TiNbRu$_{4}$Al$_{2}$ (P4/mmm, No. 123) by WC => volume 14.1 Å³ per atom
Co2Ni3Si10 (I4/mmm) by DFT (PBE) (remark: doubtful: it includes the strain energy of another functional's geometry) => formation energy -0.42 eV per atom
TiMo2ReS8 (Imm2), +1% uniaxial strain along [100], other dimensions held by rSCAN => calculated band gap 0.00 eV
HfTaNb2C4 (Cmmm), at 4.5 GPa by MS2 => density of states within about 0.2 eV of the Fermi level 0.314 states/eV per atom
VPtTe4 (P2/m), +2.25% shear strain between [100] and [010] by PBE+D3(BJ) => mean distance to the nearest neighbour 2.690 Å, shortest distance from V to its first shell of neighbours 2.691 Å, longest distance from V to its first shell of neighbours 2.725 Å
Ru9Rh (P-6m2), -2% biaxial strain in the (0001) plane by r2SCAN meta-GGA => strain normal to the (0001) plane 1.120 %
Al$_{4}$C$_{2}$Si (R3m, No. 160) by PET-MAD-S 1.6 (machine-learned potential) (remark: doubtful: it relaxed to a cell whose proportions differ from the given one's by over 8%) => bulk modulus 104 GPa
CsLiO (P6$_{3}$/mmc, No. 194) by MACE-MPA-0 (machine-learned potential) => elastic constant C44 14.46 GPa, Poisson's ratio (Hill average) 0.263, longitudinal speed of sound in a polycrystal 3.661 km/s, transverse speed of sound in a polycrystal 2.077 km/s, elastic Debye temperature 261.1 K
CoAgSi$_{2}$ (Pmn2$_{1}$, No. 31) by r2SCAN meta-GGA => density of states within about 0.2 eV of the Fermi level 0.370 states/eV per atom
Lu$_{2}$TaPO$_{8}$ (Cm, No. 8) by DFT (PBE) => mean electron effective mass 1.31 electron masses
Ti4CN (I-4m2), -1% uniaxial strain along [100] by GFN1-xTB (tight binding) => energy relative to the unstrained cell 0.631 meV/atom, uniaxial stress, positive in tension -1.775 GPa
CsHgSb (P63/mmc) by SevenNet-l3i5+D3(BJ) (machine-learned potential) => shear modulus (Hill average) 11.11 GPa, Young's modulus (Hill average) 28.66 GPa, elastic constant C11 53.96 GPa, elastic constant C12 24.67 GPa, elastic constant C13 13.42 GPa, elastic constant C33 21.59 GPa
Ni2RhAl3 (P4/mmm) by PET-OMat-S (machine-learned potential) => lowest optical phonon at the zone centre (negative if imaginary) 122.8 cm⁻¹
ScCu$_{2}$AlO$_{4}$ (P$\bar{3}$m1, No. 164) by DFT (PBE) => elastic constant C33 434.7 GPa, elastic constant C44 26.78 GPa, Poisson's ratio (Hill average) 0.334, longitudinal speed of sound in a polycrystal 6.852 km/s, transverse speed of sound in a polycrystal 3.417 km/s, elastic Debye temperature 502.9 K
MgZn2Sn3O6 (P4mm) by rev-vdW-DF2 => volume 17.4 Å³ per atom
WPCl (P$\bar{6}$m2, No. 187), at 2 GPa by DFT-LDA => density of states within about 0.2 eV of the Fermi level 0.626 states/eV per atom
tetragonal perovskite PbTiO$_{3}$, using the BaTiO$_{3}$ cell parameters by DFT (PBE) => static dielectric constant 146.7 [experiment: unstrained PbTiO3 (P4mm): static permittivity 190 (298 K)]
ZnSiN$_{2}$ (P$\bar{6}$m2, No. 187) by rev-vdW-DF2 => volume 12.1 Å³ per atom
SrMn$_{2}$O$_{3}$ (Cmmm, No. 65) by CHGNet 0.3.0 (machine-learned potential) (remark: without LO-TO splitting) => highest zone-center phonon frequency 476 cm⁻¹
wurtzite CdO, under biaxial strain of +2% in the (11$\bar{2}$0) plane, other dimensions fixed by PET-OMat-S (machine-learned potential) => energy relative to the unstrained cell 7.823 meV/atom, mean in-plane stress, positive in tension 3.531 GPa
YSc$_{5}$N$_{6}$ (P$\bar{3}$m1, No. 164), -1.2% equibiaxial strain in (0001) by DFT (PBEsol) => lattice constant a 3.171 Å, lattice constant c 15.81 Å, density 4.797 g/cm³, mean distance to the nearest neighbour 2.248 Å, shortest distance from N to its first shell of neighbours 2.239 Å, longest distance from N to its first shell of neighbours 2.341 Å
GeSi$_{2}$N$_{4}$ (P2$_{1}$/m, No. 11), +0.5% equibiaxial strain in (100) by DFT (PBEsol) => calculated smallest direct gap 3.501 eV
Rb$_{2}$Mg$_{2}$SbBi (P4mm, No. 99), [001] axis strained uniaxially by -2% by PET-MAD-S 1.6 (machine-learned potential) (remark: without LO-TO splitting) => highest zone-center phonon frequency 257 cm⁻¹
Ba$_{2}$OTe (R$\bar{3}$m, No. 166) by HSE06@PBE => calculated smallest direct gap 2.350 eV [experiment: Ba2OTe (P4/nmm): optical gap 3.0 eV (approximate value)]
Cu4BiAs3S4 (Pm) by RPBE+D3 => calculated band gap 0.00 eV
anatase (TiO$_{2}$) by WC => calculated band gap 2.10 eV [experiment: band gap 3.2 eV (anatase, bulk value)]
ordered W$_{0.5}$Mo$_{0.5}$S$_{2}$, two-dimensional structure by GFN1-xTB (tight binding) => hole mass (harmonic mean over directions) 1.190 m_e
Zr$_{2}$MoN$_{3}$ (P$\bar{3}$m1, No. 164) by PET-OMat-S (machine-learned potential) => volume 11.4 Å³ per atom
MgCdHgSe$_{3}$ (P3m1, No. 156), -1.6% equibiaxial strain in (11$\bar{2}$0) by r2SCAN meta-GGA => volume 27.8 Å³ per atom
In$_{6}$P$_{3}$As$_{2}$Sb (P$\bar{4}$m2, No. 115) by DFT (PBEsol) => shear modulus (Hill average) 26.97 GPa, Young's modulus (Hill average) 70.03 GPa, elastic constant C11 98.79 GPa, elastic constant C12 29.66 GPa, elastic constant C13 45.59 GPa, elastic constant C33 81.50 GPa
Bh-ordered CoPt by LAK (remark: doubtful: it includes the strain energy of another functional's geometry) => formation energy -0.08 eV per atom [experiment: CoPt (P4/mmm): formation enthalpy -25 kJ/mol (thermochemical compilation)]
TaWN$_{2}$ (P$\bar{6}$m2, No. 187) by r2SCAN meta-GGA => density of states within about 0.2 eV of the Fermi level 0.400 states/eV per atom, mean Fermi velocity 5.696 10⁵ m/s